monoclinic ordered Cs₀.₅Li₀.₅H₂N (Pm) by r²SCAN (remark: doubtful) -> reciprocal of the direction-averaged inverse hole effective mass 1.470 m0
cubic Li₂KSb (Fm3̄m) by r²SCAN -> formation enthalpy -0.64 eV per atom
monoclinic SnGa₂Al₂Sb₂Te (C2) by GGA-PBEsol (remark: doubtful) -> me* 0.15 m0
tetragonal ordered Hf₁.₅Ti₀.₅Pd (P4mm) by DFT-LDA -> formation enthalpy -0.51 eV per atom
orthorhombic Al₃Au₅AgZr₃ (Imm2) by GGA-PBEsol -> Debye temperature from elastic constants 189.3 K
tetragonal Sr₂TeH₂ (I4/mmm) by MS2 -> volume 22.6 Å3/atom
tetragonal ZnHg₂Be₂S₅ (I4̄m2) by r²SCAN -> lowest ω_opt(Γ) (< 0 if imaginary) 20.13 cm⁻¹
tetragonal InZnSc₂ (P4/mmm) by r2SCAN+SOC -> volume 20.3 Å3/atom
hexagonal AlHfTi₆ (P6̄m2), (0001)-plane biaxial strain: +0.5% by r²SCAN -> volume 17.8 Å3/atom
alpha-Li₃BN₂, under an applied pressure of 5 GPa by PET-OMat-S (machine-learned potential) -> volume 8.8 Å3/atom; vs measured: Li3BN2 (P42/mnm) at ambient pressure: volume 9.45 Å³/atom (diffraction)
monoclinic NaAsS₂ (C2/c) by N12 -> reciprocal of the direction-averaged inverse hole effective mass 1.486 m0, isotropic shear modulus μ (Hill approximation) 13.35 GPa, Young's modulus (Voigt–Reuss–Hill average) 33.88 GPa, Poisson's ratio (Voigt–Reuss–Hill average) 0.269, vL (polycrystal) 3.728 km s⁻¹
NiAs-type ScTe (P63/mmc), -2% uniaxial strain along [1-100] by HSE (remark: doubtful) -> E_strained − E_unstrained 2.512 meV atom⁻¹